First-principles data

- TiNbSi4 (Amm2, orthorhombic): PET-MAD-S 1.6 (machine-learned potential) ΔHf -0.51 eV per atom
- Mn2Fe2N (Cmmm, orthorhombic), -0.75% uniaxial strain along [001]: LDA density of states within about 0.2 eV of the Fermi energy 1.053 states/eV per atom, near-EF spin polarization -1.11 %, largest atomic spin magnetic moment 2.203 Bohr magnetons
- LiMnBiF6 (P321, trigonal): r²SCAN largest atomic spin magnetic moment 4.630 Bohr magnetons
- TiRu (Pm-3m, cubic), on the lattice of ZrRu: PBEsol (remark: without LO-TO splitting) highest-frequency Γ mode without LO–TO splitting 131 cm^-1
- GaAl2P2Sb (P3m1, trigonal): LDA average volume per atom 22.7 Å^3/atom
- LiBaBi (P-62m), +1% uniaxial strain along [0001]: PBE+D3(BJ) ΔE vs. the undeformed cell 0.448 meV/atom, uniaxial stress (tension positive) 0.470 GPa
- ordered Si0.5Ge0.5O2 (I41md, tetragonal): r²SCAN average volume per atom 8.5 Å^3/atom
- PbCuHfO4 (I4mm, tetragonal): PBE+U density of states within about 0.2 eV of the Fermi energy 0.112 states/eV per atom
- CaCoP2O7 (P-1, triclinic): PBE+U average volume per atom 12.3 Å^3/atom [measured: volume = 11.65 Å³/atom (diffraction)]
- Mn2CoNi (Pmmm, orthorhombic), at 4 GPa: PBEsol average volume per atom 10.4 Å^3/atom
- RuNbO4 (Cmmm), +2% biaxial strain in the (001) plane: PBE density of states within about 0.2 eV of the Fermi energy 0.551 states/eV per atom, near-EF spin polarization -40.58 %, largest atomic spin magnetic moment 0.765 Bohr magnetons, average in-plane stress (tensile positive) 2.976 GPa
- Ti3TaNb2C6 (P-6m2): optB88-vdW density of states within about 0.4 eV of the Fermi energy 0.432 states/eV per atom
- Co3NiCu3Zn (P-6m2, hexagonal): PBEsol cell length a 4.974 Å, lattice constant c 4.141 Å, crystal density 9.198 g/cm^3, ⟨dNN⟩ 2.464 Å, minimum first-shell distance around Cu 2.454 Å, maximum distance from Cu to its first-shell neighbors 2.531 Å
- SnGeSb2Te5 (Cm, monoclinic), +1% biaxial strain in the (010) plane: PBEsol maximum distance from Te to its first-shell neighbors 3.346 Å, out-of-plane strain ε⊥ for the (010) orientation -0.038 %
- CuO, two-dimensional (2D) nanosheet: PBEsol work function φ 4.99 eV
- wurtzite InN (P63mc): PBE average volume per atom 16.0 Å^3/atom [measured: volume = 15.39 Å³/atom (diffraction)]
- Al2Te3 (P-3m1, trigonal): r²SCAN+rVV10 theoretical Eg 0.00 eV [measured: Al2Te3 (phase not stated): band gap = 2.5 eV]
- Sn2Pb2S3Te, sheet: rev-vdW-DF2 theoretical minimum vertical band gap 0.294 eV
- HfC (P63mc, hexagonal), started as P63mc (form 2): PBE crystal density 9.958 g/cm^3, ⟨dNN⟩ 2.169 Å, cell length a 3.614 Å, lattice constant c 16.85 Å, shortest interatomic distance involving Hf 2.142 Å [measured: HfC (Fm-3m): density = 12.7 g/cm³ (ceramic, 298 K)]
- IrCoNi2Si4 (Pm), +2.4% biaxial strain in the (001) plane, other dimensions held: PET-OMat-S (machine-learned potential) ΔE vs. the undeformed cell 17.95 meV/atom, average in-plane stress (tensile positive) 8.894 GPa
- GeSe, two-dimensional (2D) nanosheet, -2% biaxial strain in its plane: LDA (remark: without LO-TO splitting) highest-frequency Γ mode without LO–TO splitting 230 cm^-1
- MoIrCoNi (Pmmm, orthorhombic): SevenNet-l3i5 (machine-learned potential) (remark: without LO-TO splitting) highest-frequency Γ mode without LO–TO splitting 253 cm^-1
- Mo2Ru5Co (Amm2): PBE maximum distance from Ru to its first-shell neighbors 2.799 Å
- fluorite-type AuIn2: PBEsol density of states within about 0.2 eV of the Fermi energy 0.345 states/eV per atom, ⟨vF⟩ 11.47 10⁵ m/s